DFT results

| Formula | Space group | Case | experiment | Method | Remark | Calculated band gap [eV] |
|---|---|---|---|---|---|---|
| BeHg₃S₂Se₂ | Fmm2 | - | - | GW (G0W0 from HSE06) | - | 1.23 |
| Mg₄TeSe₃ | Pm3̄m | - | - | evGW0@r2SCAN | - | 2.60 |
| Ti3In | P4/mmm | - | - | optB86b-vdW | - | 0.00 |
| Mg₂Hg₂Se₃Te | P3m1 | (0001) in-plane biaxial strain of +1% | - | HSEsol | - | 0.79 |
| HfNi₂Cu | I4/mmm | - | - | LAK | - | 0.00 |
| LaZnGa | P4/nmm | - | - | HISS | - | 0.00 |
| FrBrCl | C2/m | under 2 GPa | - | DD-r2SCANH | - | 4.21 |
| SrYCd₄ | I4̄m2 | - | - | DFT-LDA | - | 0.00 |
| ottemannite Sn₂S₃ | Pnma | (001) in-plane biaxial strain of -1.5% | unstrained Sn2S3 (Pnma): band gap 1.15 eV (powder, optical measurement) | rVV10 | - | 0.46 |
| chalcopyrite MgSiN₂ | - | under 5 GPa | MgSiN2 (Pna21) at ambient pressure: band gap 5.6 eV (X-ray emission and absorption) | DFT-LDA | - | 3.41 |
| InAl2NP2 | P3m1 | at 4 GPa | - | WC | doubtful: the gap is so narrow that the bands may be crossed or inverted | 0.07 |
| Ta₅Fe | Cmmm | - | - | SCAN | - | 0.00 |
| ZrSn₂Se₄Te₂ | P3m1 | (0001) in-plane biaxial strain of -0.75% | - | r2SCAN+D3(BJ) | - | 0.00 |
| MgIrCuGa | F4̄3m | - | - | BLYP | - | 0.00 |
| HfZr3N | Pm-3m | - | - | HISS | - | 0.00 |
| YCoAl₂ | Cmcm | - | - | HSE12s | - | 0.00 |
| Sc3TiAu4 | P4/mmm | - | - | hybrid DFT (HSE06) | - | 0.00 |
| Pb2Zn5S5Te2 | R3m | on the lattice of Cd2Zn5S5Te2 | - | r2SCANh+SOC | - | 0.89 |
| TiN | P6₃/mmc | - | TiN (phase not stated): band gap 0 eV (metallic, no gap) | hybrid DFT (HSE06) | - | 0.00 |
| B3As2Sb | Imm2 | - | - | vdW-DF3-opt1 | - | 0.88 |
| Rb₂Sc₂F₄Br₃Cl | I4mm | (001) in-plane biaxial strain of -4.5% | - | TASK | - | 4.71 |
| ErSBr | Pmmn | - | - | HSE06+D3(BJ) | - | 3.61 |
| AlBNAs | R3m | under biaxial strain of -3% in the (112̄0) plane, other dimensions fixed | - | revM11 | - | 5.35 |
| InMnGaF₆ | P312 | under biaxial strain of +3% in the (0001) plane, other dimensions fixed | - | GW (G0W0 from r2SCAN) | - | 6.32 |